Calculated properties

Within PBEsol, Bi1 In1 Pd4 Sb2 [No. 8] (ordered, space group Imm2) is found to have an atomic volume of 20.4 Å³/atom. Mg2 Pt3 Sc2 [No. 166] (ε_biax = +3% in the (0001) plane) was studied in PET-OMAD-S (machine-learned potential), where its atomic volume equals 18.9 Å³/atom. Within rVV10, Mo1 S2 Se2 Sn1 [No. 6] is found to have an atomic volume of 23.6 Å³/atom. Within rev-vdW-DF2, bismuth(III) telluride [No. 5] is found to have an atomic volume of 35.8 Å³/atom. Experiment gives Bi2Te3 (R-3m) a volume of 33.95 Å³/atom (diffraction). Within PET-OMat-S (machine-learned potential), Mg1 Ti1 Zn1 [No. 129] is found to have an atomic volume of 17.8 Å³/atom. Within PET-MAD-S 1.6 (machine-learned potential), Nb3SbO8F4 [Pmm2] is found to have an atomic volume of 15.2 Å³/atom. Within rev-vdW-DF2, Se3 Te3 Ti1 Zr2 [No. 156] (external pressure of 4.5 GPa) is found to have an atomic volume of 23.7 Å³/atom. Ag1 Ti1 [No. 221] was studied in LDA, where its atomic volume equals 16.4 Å³/atom. Experiment gives Ag1 Ti1 (P4/mmm) a volume of 17.17 Å³/atom (diffraction). mercuric selenide [No. 136] was studied in vdW-DF3-opt2, where its atomic volume equals 31.5 Å³/atom. As measured, HgSe (F-43m) has a volume of 28.07 Å³/atom (diffraction). Ba1 F1 Sb1 Se2 [No. 14] was studied in r²SCAN+D3(BJ)-ATM, where its atomic volume equals 27.8 Å³/atom. Experimentally, Ba1 F1 Sb1 Se2 (P-1) has a volume of 26.88 Å³/atom (293 K, diffraction). Within HSE06, O1 V2 Zn1 [No. 63] is found to have an atomic volume of 11.0 Å³/atom. Within CAM-B3LYP, Li2 Rb2 Te4 Zr1 [No. 21] is found to have an atomic volume of 37.7 Å³/atom. Within r2SCAN, Al1 Cu2 Ga1 S2 Se2 [No. 5] is found to have an atomic volume of 20.0 Å³/atom. Within MACE-MPA-0 (machine-learned potential), FePd6Ir [P4/mmm] is found to have an atomic volume of 14.9 Å³/atom. Within r2SCAN, MgSc3Ni2 [P4/mmm] is found to have an atomic volume of 18.3 Å³/atom. F6 K2 Ru1 [No. 164] was studied in LDA, where its atomic volume equals 12.9 Å³/atom. Within PET-OMat-S+D3(BJ) (machine-learned potential), C₉H₁₀P₂ [No. 4] (remark: doubtful: it relaxed to a cell whose proportions differ from the given one's by over 8%) is found to have an atomic volume of 11.1 Å³/atom. Within r2SCAN, orthorhombic copper germanide is found to have an atomic volume of 12.4 Å³/atom. Within PBEsol, TiSiGe [Amm2] is found to have an atomic volume of 14.8 Å³/atom. Mg1 Ni1 Zr1 [No. 189] was studied in r2SCAN, where its atomic volume equals 17.2 Å³/atom. Mg1 Te7 Zn6 [No. 160] (ε_biax = +1.5% in the (112̄0) plane) was studied in PBEsol, where its atomic volume equals 29.2 Å³/atom. Fe1 Hf1 Pd6 [No. 123] (ε_biax = -0.8% in the (001) plane) was studied in PBEsol, where its atomic volume equals 14.7 Å³/atom. TiSe [Pnma] (+1.6% uniaxial strain along [001]) was studied in PET-OMat-S (machine-learned potential), where its atomic volume equals 17.7 Å³/atom. In experiments on unstrained TiSe (Pnma), the volume is 17.56 Å³/atom (diffraction). Within r2SCAN, B1 Ga3 P4 [No. 38] is found to have an atomic volume of 18.0 Å³/atom. Within HSE06, As1 Ga3 In3 N5 [No. 6] is found to have an atomic volume of 15.5 Å³/atom. Al1 Ni6 [No. 148] was studied in PET-OMat-S (machine-learned potential), where its atomic volume equals 11.1 Å³/atom. Ag [Fm-3m] (-1.5% biaxial strain in the (111) plane) was studied in HSE06 (remark: doubtful: the k-mesh, or the interpolation on it, may be too coarse), where its atomic volume equals 17.5 Å³/atom. In the lab, unstrained Ag (Fm-3m) shows a volume of 17.05 Å³/atom (293 K, diffraction). Within r²SCAN+SOC, Ca5In4Al [P4/mmm] is found to have an atomic volume of 27.8 Å³/atom. Al3 Ni2 Pt1 [No. 156] was studied in HSE06, where its atomic volume equals 13.5 Å³/atom. Within SCAN, cubic CsPbBr3 [Pm-3m] (+0.5% uniaxial strain along [110]) is found to have an atomic volume of 41.5 Å³/atom. As measured, unstrained CsPbBr3 (Pm-3m) has a volume of 40.45 Å³/atom (diffraction). Cs2 K1 Rb1 S6 [No. 8] was studied in MS0, where its atomic volume equals 32.7 Å³/atom. Mg1 Pb2 Se1 Te2 [No. 139] was studied in LDA, where its atomic volume equals 29.0 Å³/atom.